DFT results

| Formula | Symmetry | Case | Theory | Remark | Result | measured |
|---|---|---|---|---|---|---|
| CuZr3(P2O7)4 | P1 | - | HSE06 | - | calculated minimum direct band gap 0.77 eV | - |
| AgAsSe2 | R-3m | (11-23) surface plane | r2SCAN | - | ionization potential (IP) 5.10 eV | - |
| zircon-type calcium chromate | - | - | r2SCAN | - | shear modulus of elasticity 31 GPa; E 82 GPa | - |
| Sc2PdAl8 | P4/mmm | neutral point defect V_Sc, under scandium-rich conditions | r2SCAN | - | ΔE_f 2.26 eV | - |
| ordered Hf0.875Zr0.125O2 | I-4m2 | - | r2SCAN | - | E_f -3.75 eV/atom | - |
| Fe12Rh | R-3 | (10-11) surface plane | r2SCAN | - | γ_surf 2.61 J m-2 | - |
| SrZrGe2O7 | C2 | - | r²SCAN+rVV10 | with most of the surface rearranged | Wulff shape flatness 1.08 | - |
| FeIn3 | P4_2/mnm | - | LDA | - | atomic volume 19.7 Å^3/atom | - |
| half-Heusler NiZnSb | - | (331) surface plane, NM calculation | r2SCAN | - | γ_surf 1.04 J m-2 | - |
| Ag4In3Ga(SeO4)8 | C2/m | (20-1) surface plane | r2SCAN | - | ionization potential (IP) 6.19 eV | - |
| Sr2HoTaO6 | Fm-3m | - | r2SCAN | 4f moments left out | magnetic moment 0.00 Bohr magnetons per atom | - |
| PtGeSe | Pca2_1 | temperature: 300, carriers: electrons, doping: 19 | r2SCAN | - | n-type power factor anisotropy at 300 K (AMSET, best-axis peak over worst-axis value at the same doping) 1.5; deformation potential Ξ of the conduction band 5.3 eV; high-frequency dielectric constant used as input to AMSET 18.8 | - |
| Nb4O5 | P4_2/nmc | - | r2SCAN | - | E_f -2.41 eV/atom | - |
| Bi3AsTe3 | R3m | - | HSE06 | - | calculated minimum direct band gap 0.19 eV; calculated fundamental gap including spin–orbit effects 0.00 eV | - |
| cubic BZO | - | - | HSE06 | - | calculated minimum direct band gap 4.98 eV; calculated fundamental gap including spin–orbit effects 4.69 eV; D_calc 6.23 g/cm³; E_hull (compound itself excluded from the hull) -48 meV per atom | smallest direct gap 4.86 eV (cubic perovskite, UV-visible transmittance), band gap 5.3 eV (cubic perovskite), density 6.26 g/cm³ (pycnometry) |
| BiCdSe2Br | Pnma | (101) surface plane | HSE06, as a correction to r²SCAN+rVV10 | - | ionization potential from the HSE06 hybrid functional 6.49 eV; HSE06 electron affinity 4.29 eV | - |
| TiTeSe | P2_1/m | - | r²SCAN+rVV10 | - | magnetic moment 0.00 Bohr magnetons per atom | - |
| CsSbTeO6 | Imma | - | r2SCAN | - | Wulff shape flatness 1; particle elongation (Gibbs–Wulff construction) 1.05 | - |
| CaIrZn3 | Cmcm | - | r2SCAN | - | E_f -0.38 eV/atom | - |
| NbFe3Ni12 | Im-3m | - | r2SCAN | - | atomic volume 11.2 Å^3/atom | - |
| Mg13Pt2 | P-1 | - | r2SCAN | - | E_f -0.29 eV/atom | - |
| HfVGe | I4/mmm | (001) surface plane | RPBE | - | energy of adsorption of CO (GGA-RPBE) -1.449 eV | - |
| LiHgAsO4 | Pnma | - | r2SCAN | - | conduction-band effective mass 0.34 m₀ | - |
| Cu2CdGeSe2S2 | C2 | - | DD-r²SCANH with spin-orbit coupling | - | difference between the lowest direct and fundamental band gaps (E_dir − E_g) in DD-r2SCANH 0.00 eV | - |
| CdZn7S8 | F-43m | - | r2SCAN | - | bulk modulus B 75 GPa | - |
| Li2Si3O7 | Pbcm | - | r²SCAN+rVV10 | - | D_calc 2.47 g/cm³; E_hull (compound itself excluded from the hull) 4 meV per atom; atomization energy per atom 6.04 eV/atom | - |
| Hf2TcOs | Fm-3m | (111) surface plane | r2SCAN | - | γ_surf 2.95 J m-2 | - |
| Cu2MoO4 | Fddd | P on Mo's site | the study of a defect (r²SCAN, against HSE06's band edges) | - | ΔE_f of the defect at midgap under optimal growth conditions for its formation 0.13 eV | - |
| NaYI4 | P2/c | (110) surface plane | r2SCAN | - | γ_surf 0.09 J m-2 | - |
| MnCo5Ga4 | R-3m | - | r2SCAN | - | shear modulus of elasticity 75 GPa; E 198 GPa | - |
| langasite-type Sr3Fe3TaSi2O14 | - | - | r2SCAN | the magnetic order is undecided | maximum local magnetic moment 3.72 Bohr magnetons; J_s 0.19 T; FM stabilisation energy against the most favourable competing order -32 meV per magnetic atom | - |
| Hf2Zr2N3 | C2/m | isolated Sb solute atom | r2SCAN | - | solution energy of Sb 3.63 eV; enthalpy of solution of Sb at saturation 5.48 eV; misfit volume of Sb 9.2 Å³ | - |